DFT results

YSc₂Al₂P₅ (R3m)
functional: DFT (PBE)
volume per atom: 19 Å³ per atom

Hf₄CN₃ (Pmmm), ε_[001] = -2.4%, uniaxial
functional: DFT (PBE)
volume per atom: 12 Å³ per atom

InWO3 (Pm-3m)
functional: DFT (PBEsol)
volume per atom: 12 Å³ per atom

4H-Ag (P63/mmc), +2.4% biaxial strain in the (0001) plane
functional: EAM (force field)
volume per atom: 17 Å³ per atom
observed: unstrained Ag (P63/mmc): volume = 18.04 Å³/atom (diffraction)